DFT results

## RuFeNiAl (space group F$\bar{4}$3m, no. 216)
DFT-PBE results
volume per atom: 12.7 Å^3/atom

## Sc$_{3}$AlO$_{6}$ (space group R3, no. 146)
DFT-PBEsol results
remark: doubtful
electron effective mass: 2.52 m_0

## LiCuZr$_{4}$Sb$_{6}$ (space group I$\bar{4}$2m, no. 121), uniaxially strained by -1% along [110]
DFT-PBEsol results
electronic DOS in a window of about ±0.4 eV centered on the Fermi energy: 0.559 states/eV per atom
σ (uniaxial, tension positive): -0.680 GPa

## ordered Mg$_{0.5}$Zn$_{0.5}$O (space group P3m1, no. 156)
rigid-ion Morse (force field) results
Hill shear modulus: 34.36 GPa
aggregate Young's modulus Y (VRH): 94.92 GPa
total-energy difference E − E_I$\bar{4}$2d: -20.36 meV/atom

## cubic perovskite PbSnO$_{3}$ (space group Pm$\bar{3}$m, no. 221)
PBE0@PBE results
calculated min. direct gap: 4.476 eV
measured: PbSnO3 (Fd-3m): band gap 2.8 eV (powder, UV-vis diffuse reflectance)

## ordered MoS$_{0.5}$Se$_{1.5}$ (space group P3m1, no. 156), -1.5% biaxial strain parallel to (0001)
HSE06@PBE results
calculated min. direct gap: 1.889 eV

## Ba$_{2}$Si$_{3}$C (space group R32, no. 155)
DFT-PBE results
formation enthalpy: 0.01 eV atom⁻¹

## wurtzite GaN (space group P6$_{3}$mc, no. 186), uniaxially strained by -1.2% along [1$\bar{1}$00]
Stillinger-Weber (force field) results
volume per atom: 11.4 Å^3/atom
measured: unstrained GaN (P63mc): volume 11.52 Å³/atom (diffraction)

## ordered Na$_{0.75}$Rb$_{0.25}$F (space group Imma, no. 74), 50% unlike-species pairs, Imma ordering
DFT (LDA) results
remark: doubtful: it includes the strain energy of another functional's geometry
energy difference ΔE with respect to the Cmmm ordered configuration: 73.42 meV/atom

## SnPd$_{3}$ (space group Pm$\bar{3}$m, no. 221), with the lattice vectors of CoPd$_{3}$
TPSS results
mean Fermi velocity ⟨v$_{F}$⟩: 2.954 10⁵ m/s

## FeCoNi2B2 (space group Fmm2)
DFT-PBE results
volume per atom: 8.9 Å^3/atom

## ErHfC$_{4}$ (space group Pmmm, no. 47), +1.5% biaxial strain parallel to (010)
DFT-PBEsol results
net magnetic moment μ: 0.40 μB per atom

## ordered Si$_{0.5}$Sn$_{0.5}$ (space group R$\bar{3}$m, no. 166)
DFT-PBEsol results
calculated band-gap energy: 0.00 eV

## rock-salt ZrAs
DFT (r2SCAN) results
electronic DOS in a window of about ±0.2 eV centered on the Fermi energy: 0.477 states/eV per atom
mean Fermi velocity ⟨v$_{F}$⟩: 7.673 10⁵ m/s

## TlGaBi$_{2}$ (space group P4/mmm, no. 123), uniaxially strained by +0.8% along [100]
LAK results
volume per atom: 33.4 Å^3/atom

## ordered Ge$_{0.75}$Si$_{0.25}$ (space group P$\bar{4}$m2, no. 115)
GFN1-xTB (tight binding) results
bulk modulus B$_{0}$: 73 GPa

## TiMoAl$_{6}$ (space group P4/mmm, no. 123)
DFT (LDA) results
density of states at the Fermi level: 0.371 states/eV per atom

## D022 NbAl$_{3}$ (space group I4/mmm, no. 139)
DFT-PBEsol results
volume per atom: 15.6 Å^3/atom

## NaLaZr$_{2}$O$_{6}$ (space group Imm2, no. 44)
SevenNet-0 (machine-learned potential) results
volume per atom: 13.9 Å^3/atom

## Tl$_{2}$Se, free-standing 2D crystal
DFT (LDA) results
calculated band-gap energy: 1.04 eV

## LiAsBr$_{4}$ (space group R$\bar{3}$m, no. 166)
PBE+D3(BJ) results
theoretical density: 4.630 g/cm³
mean nearest-neighbour distance: 2.722 angstrom
unit-cell edge length a: 3.915 angstrom
c: 32.54 angstrom
mean As-site bond distance (CN = 6): 2.748 angstrom

## Cd4ZnTe5 (space group Imm2), -3% biaxial strain in the (001) plane
optB88-vdW results
hole conductivity effective mass (directional harmonic mean): 0.131 m_0

## ordered MoS$_{0.5}$Se$_{0.5}$Te (space group P$\bar{6}$m2, no. 187), 0% unlike-species pairs, P$\bar{6}$m2 ordering
DFT (LDA) results
formation enthalpy: -0.57 eV atom⁻¹

## RbW$_{2}$O$_{6}$ (space group Fm$\bar{3}$m, no. 225), +1.5% biaxial strain parallel to (001)
SevenNet-l3i5 (machine-learned potential) results
E(ε) − E(0): 8.806 meV/atom
direction-averaged in-plane stress σ$_{ip}$ (positive for tension): 6.513 GPa

## CuSeO$_{4}$ (space group Cmcm, no. 63), uniaxially strained by -1.5% along [100]
DFT-PBEsol results
calculated band-gap energy: 0.00 eV

## Cu$_{3}$Mn$_{2}$VO$_{6}$ (space group Cm, no. 8)
PBE+U results
unit-cell edge length a: 5.612 angstrom
b: 3.010 angstrom
c: 34.43 angstrom
lattice parameter β (conventional cell): 93.70 degrees

## BiSbTe$_{3}$ (space group R3m, no. 160)
PBE+D3(BJ) results
Hill shear modulus: 24.83 GPa
aggregate Young's modulus Y (VRH): 61.58 GPa
elastic tensor component C$_{11}$: 78.42 GPa
elastic tensor component C$_{12}$: 18.68 GPa
elastic tensor component C$_{13}$: 28.13 GPa
elastic tensor component C$_{33}$: 51.88 GPa

## ordered Hf$_{0.75}$Zr$_{0.25}$O$_{2}$ (space group P$\bar{1}$, no. 2)
revTPSS results
remark: doubtful
hole conductivity effective mass (directional harmonic mean): 1.229 m_0

## SnHfO4 (space group P-421m), -1.5% uniaxial strain along [110]
DFT-PBEsol results
electron effective mass: 0.40 m_0

## YInF$_{6}$ (space group P4/mmm, no. 123), +0.75% biaxial strain parallel to (110)
r2SCAN+SOC results
E(ε) − E(0): 0.855 meV/atom
direction-averaged in-plane stress σ$_{ip}$ (positive for tension): 0.959 GPa

## LiF (space group Fm$\bar{3}$m, no. 225), +1% strain along [001], no Poisson relaxation
DFT-PBE results
E(ε) − E(0): 0.048 meV/atom
σ (uniaxial, tension positive): 1.071 GPa

## PdCrO$_{2}$ delafossite, +2.4% shear, axes [0001] and [1$\bar{1}$00]
DFT-PBE results
remark: not the ground state
mean Fermi velocity ⟨v$_{F}$⟩: 2.978 10⁵ m/s
max. atomic spin moment m$_{s}$: 2.753 μB
E(ε) − E(0): 0.911 meV/atom
shear stress τ: 1.053 GPa
measured: unstrained PdCrO2 (delafossite, R-3m): ordered moment 2.2 μB (single crystal, for Cr, 2 K, single-crystal neutron diffraction)